{"formula": "Rb3As2", "sg": "C2/c", "xc": "HSE06", "density of states within about 0.4 eV of the Fermi level [states/eV per atom]": 0.762}
{"formula": "Cd3Zn3Se5Te", "sg": "Cm", "case": "In substituting for Cd (site 2 of 3), 1 in 9", "xc": "r2SCAN", "substitution energy [eV]": 1.19}
{"formula": "Na3SmBr6", "sg": "R-3", "xc": "PBEsol+SOC", "magnetic moment [μB/atom]": 0.50}
{"formula": "monoclinic Mg₂AgInS₄", "sg": "Cm", "xc": "PET-MAD-S 1.6 (machine-learned potential)", "volume [Å³/atom]": 23.6}
{"formula": "trigonal In₂AlN₃", "sg": "P3m1", "case": "neutral Va_Al (site 2 of 2), supercell size: 36 atoms, reference: pure elements", "xc": "PET-OMat-S (machine-learned potential)", "formation energy [eV]": 7.28}
{"formula": "ZrTi4S10", "sg": "P-3m1", "case": "neutral S-on-Ti antisite (site 2 of 2), 45-atom cell", "xc": "HSE06+D3(BJ)", "calculated widest gap near the Fermi level [eV]": 0.751, "calculated gap between filled and empty levels [eV]": 0.751}
{"formula": "tetragonal CaLa₂Pd₂(101) slab", "sg": "P4/mbm", "case": "12.7 Å slab", "xc": "HSE06", "density of states within about 0.2 eV of the Fermi level [states/eV per atom]": 0.704}
{"formula": "orthorhombic Sc₂ZrNiAu₂Al₃(010) slab", "sg": "Amm2", "case": "6.2 Å slab", "xc": "HSE06", "calculated band gap [eV]": 0.00}
{"formula": "tetragonal Y₂RuNi", "sg": "P4/mmm", "case": "Ta_Y, 1 of 16 replaced", "xc": "TM", "remark": "doubtful: it includes the strain energy of another functional's geometry", "substitution energy [eV]": 0.21}
{"formula": "tetragonal MnRuSe₂", "sg": "P4̄m2", "case": "sheet, layer count 4", "xc": "LDA", "density of states within about 0.2 eV of the Fermi level [states/eV per atom]": 0.566, "spin polarisation near the Fermi level [%]": -6.92, "largest spin moment on one atom [μB]": 2.675}
{"formula": "SrPd₂InSn", "case": "(100) film, slab thickness of about 9 Å, surface indexed in the ordered cell", "xc": "HSEsol", "density of states within about 0.2 eV of the Fermi level [states/eV per atom]": 0.480}
{"formula": "tetragonal iron hemiboride", "sg": "I4/mcm", "case": "Sb_Fe, 1 of 16 replaced", "xc": "PBEsol+DMFT", "largest lasting moment of a d shell in the paramagnet [μB]": 1.328, "largest instantaneous moment of a d shell [μB]": 2.142}
{"formula": "orthorhombic Cu₂SiS₃", "sg": "Cmc2₁", "case": "vanadium dopant on a Si site, 1 of 6 replaced", "expt.": "undoped Cu2SiS3 (Cc): band gap 2.56 eV (powder)", "xc": "HSE06", "remark": "doubtful", "calculated widest gap near the Fermi level [eV]": 0.795}
{"formula": "sudovikovite (platinum(IV) selenide)", "case": "sheet, 1L", "xc": "r2SCAN", "remark": "doubtful: it includes the strain energy of another functional's geometry", "formation energy [eV/atom]": -0.43}
{"formula": "CuBSe2", "sg": "C2/m", "case": "Bi substituting for Se (4-fold site), 1 in 16", "xc": "AM05", "density of states within about 0.4 eV of the Fermi level [states/eV per atom]": 0.293}
{"formula": "cubic Co₃Ni(111) slab", "sg": "Pm3̄m", "case": "10.0 Å slab", "xc": "HSE06", "remark": "doubtful: the cells may be in different spin or electronic states, so their differences needn't come from the stated change", "work function [eV]": 4.62}